Simulation summary

| formula | space group | theory | remark | result | measured |
|---|---|---|---|---|---|
| SrAsPN4 | No. 9 | EV93 | - | calculated minimum direct band gap 3.384 eV | - |
| WNi3In2 | No. 123 | PET-OMat-S (machine-learned potential) | - | lowest zone-center optical phonon frequency (negative if imaginary) 77.89 cm-1 | - |
| Ge5SSe2Te2 | No. 107 | r2SCAN+SOC | - | ΔH_f -0.06 eV per atom | - |
| MgTiO3 | No. 12 | DFT-r2SCAN | - | aggregate shear-wave velocity V_S 4.206 km/s; Debye temperature from elastic constants 619.5 K | MgTiO3 (R-3): Debye temperature 687 K (from elastic constants, from the density and sound velocities measured by Liebermann); MgTiO3 (ilmenite structure, R-3): transverse speed of sound 4.49 km/s (polycrystal) |
| Nb2MoW | Imm2 | RPA@r2SCAN | - | formation energy referenced to the Fd-3m phases of NbW and NbMo -0.120 meV atom⁻¹ | - |
| β-GeTe | - | AFQMC | - | cohesive energy 3.102 eV per atom | GeTe (R3m): cohesive energy 589 kJ/mol (heats of formation) |
| Na2CaSnSTe3 | No. 8 | DFT-r2SCAN | - | lowest zone-center optical phonon frequency (negative if imaginary) 32.27 cm-1; ε_∞ (isotropic average) 4.545; direction-averaged n(0) 2.132 | - |
| TaRh4Al5 | No. 123 | r2SCAN+rVV10 | doubtful: it includes the strain energy of another functional's geometry | ΔH_f -0.98 eV per atom | - |